First-principles data

With HSEsol+SOC, we obtain for cubic AgAlPtSc (#216) a theoretical energy band gap of 0.00 eV.
With RS-DDH, we obtain for Mg2PN3 (Cmc21) (+2.4% uniaxial strain along [010]) a theoretical energy band gap of 5.59 eV. When unstrained Mg2PN3 (Cmc21) is measured, the band gap is 5.0 eV (powder, diffuse reflectance).
Calculations on SnBi2ZrO6 (R3) (+3% shear strain between [0001] and [1-100]) with HLE17 yield a theoretical energy band gap of 2.51 eV.
With HSE06, we obtain for monoclinic Pb₇S₅Se₂ (#12) ((001) biaxial strain, ε = -1.5%) a theoretical energy band gap of 0.56 eV.